We ran M08-SO on zircon-type ScVO4 in I41/amd and found that its computed band-gap energy is 7.38 eV. When it is measured, the optical gap is 3.49 eV (77 K, lowest band of the luminescence excitation spectrum).
We ran evGW@r2SCAN on Al4S2Te3Se in P1 and found that its computed band-gap energy is 3.87 eV.
We ran DFT (LDA) on TaRhZn2 in P4mm and found that its computed band-gap energy is 0.00 eV.
When MgGa in Pm-3m is calculated with hybrid DFT (HSE06), the computed band-gap energy is 0.00 eV.
When HgTl2PbCl4 in C2/m (-2% biaxial strain in the (100) plane) is calculated with QSGW, the computed band-gap energy is 3.55 eV.
We ran DFT-PBEsol on Na2CaGeCl6 in R3 (P = 0.5 GPa) and found that its computed band-gap energy is 3.94 eV.
We ran hybrid DFT (HSE06) on Pt7Au in Fm-3m and found that its computed band-gap energy is 0.00 eV.
We ran N12-SX on SrCaAuP in F-43m and found that its computed band-gap energy is 0.77 eV.